crystal	space group	system	theory	result	measured
Li$_2$NiO$_4$Ti	#119	-	r²SCAN+U	magnetization M 0.00 μ_B/atom	-
Br$_3$ClCuNi	#7	-	r²SCAN+U+rVV10	enthalpy of formation -0.60 eV atom⁻¹	-
BiGa$_2$Na$_3$Sn$_2$	#63	-	r²SCAN+rVV10	computed bandgap energy 0.00 eV	-
NaCaZr2F11	Cm	-	r2SCAN	magnetization M 0.00 μ_B/atom	-
Y2ScTl3	P-3m1	-	r2SCAN	maximum on-site magnetic moment 0.38 μ_B; μ$_{0M}$ 0.00 T; abs(P(E$_F$)) 0.0 %; energy advantage of parallel spin alignment over the best alternative arrangement -8 meV per magnetic atom	-
Cl$_6$Cs$_2$InLi	#166	-	r²SCAN+rVV10	enthalpy of formation -2.04 eV atom⁻¹	-
vacancy-ordered double perovskite caesium hafnium chloride	-	start: r²SCAN	GW (G₀W₀@r²SCAN)	computed bandgap energy 7.16 eV	optical gap = 5.6 eV (powder, photoluminescence excitation maximum of the intrinsic 375 nm emission)
Be$_8$Mn$_3$Ni$_5$	#139	-	r²SCAN+rVV10	magnetization M 0.46 μ_B/atom	-
CrAsO4	P-421m	-	r²SCAN+U	current spin polarization along the optimal direction 0.0 %; maximum altermagnetic splitting ΔE$_{max}$ 0.00 eV; average altermagnetic spin splitting 0.000 eV; E(lowest non-altermagnetic order) − E(lowest altermagnetic order) -2.3 meV per magnetic atom	-
BNbO$_4$	#141	-	r2SCAN	computed bandgap energy 3.11 eV	-
As$_2$Be$_2$LiNa	#194	-	r2SCAN	shear modulus of elasticity 33 GPa; Young's modulus E 81 GPa	-
Ni$_6$O$_8$Si	#225	-	r²SCAN+U	density 5.94 g cm⁻³	-